Computed values

Calculations on Ba2BiSbO6 (R-3) with DFT-PBEsol yield a formation enthalpy of -2.1 eV per atom.
With hybrid DFT (HSE06), we obtain for Ga4C2SSe (I-4) a formation enthalpy of -0.2 eV per atom.
With BEEF-vdW, we obtain for Pb3Si5 (Pmm2) a theoretical band-gap energy of 0.0 eV.
Calculations on Zn2SeTe (P3m1) with hybrid DFT (HSE06) yield a theoretical direct band gap of 1.564 eV. In the lab, ZnSe0.5Te0.5 (alloy, F-43m) shows a band gap of 2.12 eV.
With rVV10, we obtain for Nb2Mo2Se5Te3 (P3m1) a theoretical band-gap energy of 0.0 eV.
Calculations on Hf2SnSSe5 (P3m1) with r2SCAN+D3(BJ) yield a formation enthalpy of -1.2 eV per atom.
With DFT-PBEsol, we obtain for Ba2YZrO6 (C2/m) a bulk modulus K of 123 GPa.
Calculations on Pb2MnTeO6 (Fm-3m) (keeping the Ba2MnTeO6 lattice) with DFT (r2SCAN) yield a theoretical band-gap energy of 0.9 eV.
With PET-OMat-S (machine-learned potential), we obtain for MgYCu2 (P4/mmm) a bulk modulus K of 61 GPa.
With r2SCAN+rVV10, we obtain for Ag2CuZn (P4mm) a cell volume per atom of 15 Å3/atom.
With hybrid DFT (HSE06), we obtain for Cd5HgSe2Te4 (C2) a theoretical band-gap energy of 1.1 eV.
With hybrid DFT (HSE06), we obtain for Co3NiSi4 (R3) a theoretical band-gap energy of 0.0 eV.
With DFT (r2SCAN), we obtain for B3N2P (C222) a hole effective mass mh* harmonically averaged over directions of 0.383 m₀.
Calculations on Ba2NCl (R-3m) with PBE0@PBE yield a theoretical direct band gap of 2.697 eV.
With DFT-PBEsol, we obtain for SnHg2ZnTe4 (P3m1) (remark: doubtful: the gap is so narrow that the bands may be crossed or inverted) a theoretical direct band gap of 0.085 eV.
Calculations on Y2NiCuC (P4/mmm) with DFT (LDA) yield a cell volume per atom of 17 Å3/atom.
Calculations on CdI2-type hafnium diselenide with TPSSh yield a theoretical direct band gap of 2.074 eV. In the lab, it shows a smallest direct gap of 2.02 eV (1T, reflectivity).
Calculations on Cs3RbCu2As2 (Pm) with vdW-DF2 yield an electron effective mass m* of 0.23 m₀.
Calculations on La2Ni2AsP (P-6m2) with DFT (r2SCAN) yield a cell volume per atom of 20 Å3/atom.
Calculations on Sn2SiGe2 (R3m) with hybrid DFT (HSE06) (remark: doubtful) yield a theoretical band-gap energy of 0.2 eV.
Calculations on ZnP2 (I4122) with DFT-PBEsol (remark: without LO-TO splitting) yield a maximum zone-center phonon frequency (no LO-TO splitting) of 466 cm^-1.
With rev-vdW-DF2, we obtain for AlPSiS (P3m1) a bulk modulus K of 37 GPa.
With DFT (r2SCAN), we obtain for GaAl2P2Sb (Imm2) a formation enthalpy of -0.5 eV per atom.
With hybrid DFT (HSE06), we obtain for FrFeF6 (R-3m) a D_calc of 4.247 g/cm³, a mean nearest-neighbor separation of 1.932 angstrom, a unit-cell parameter a of 8.060 angstrom and a mean distance d_avg of the 6 nearest atoms from the Fe site of 1.743 angstrom.